Computed values

compound  space group  theory  remark  result  experiment
triclinic Ti$_5$Zr$_3$Bi$_8$O$_{28}$  P1, #1  r2SCANh  -  computed direct gap E$_g$^dir 3.94 eV; computed band gap with SOC 3.51 eV; D$_{calc}$ 7.30 g/cm3; energy relative to competing phases 29 meV atom⁻¹  -
cubic bismuth pyrotitanate  Fd$\bar{3}$m, #227  r2SCAN+rVV10  -  computed direct gap E$_g$^dir 3.03 eV  band gap 3.0 eV
SbAsTe3  C2/m  HSE06  -  computed direct gap E$_g$^dir 1.03 eV  -
tetragonal AlRu$_4$TaTiSi  P4/mmm, #123  HSE06  -  computed direct gap E$_g$^dir 0.56 eV; D$_{calc}$ 10.40 g/cm3; energy relative to competing phases 22 meV atom⁻¹  -
triclinic CaGe$_4$Se$_5$  P1, #1  r2SCAN+rVV10  -  computed direct gap E$_g$^dir 1.09 eV  -
cubic VScSr$_2$O$_6$  Fm$\bar{3}$m, #225  HSE06  -  computed direct gap E$_g$^dir 2.76 eV; computed band gap with SOC 2.67 eV  -
rhombohedral NaSiN  R3m, #160  HSE06+D3  -  computed direct gap E$_g$^dir 2.61 eV; D$_{calc}$ 2.99 g/cm3; energy relative to competing phases 274 meV atom⁻¹  -
cubic Ge$_{10}$Te$_3$  Im$\bar{3}$, #204  HSE06  -  computed direct gap E$_g$^dir 0.79 eV; computed band gap with SOC 0.65 eV  -
Ba6NiHf5O18  R-3m  HSE06  -  computed direct gap E$_g$^dir 3.34 eV; computed band gap with SOC 3.10 eV  -
orthorhombic CdPrRbS$_3$  Cmcm, #63  HSE06  4f levels left out  computed direct gap E$_g$^dir 3.44 eV  -
monoclinic TaLaCa$_2$O$_6$  P2$_1$, #4  HSE06  -  computed direct gap E$_g$^dir 6.06 eV  -
tetragonal magnesium telluride  P4/nmm, #129  HSE06  -  computed direct gap E$_g$^dir 2.46 eV  MgTe (F-43m): band gap 3.5 eV (quoted in the Experimental column of Table 1)
orthorhombic CuAsTe$_2$  Pnma, #62  HSE06  -  computed direct gap E$_g$^dir 0.84 eV  -
Pt2Ga2O7  P2/m  HSE06  -  computed direct gap E$_g$^dir 2.26 eV  -
monoclinic PdTl$_2$As$_4$Se$_8$  C2/c, #15  HSE06  -  computed direct gap E$_g$^dir 1.28 eV; computed band gap with SOC 0.84 eV  -
triclinic AgNa$_5$P$_6$O$_{18}$  P1, #1  HSE06  -  computed direct gap E$_g$^dir 5.48 eV  -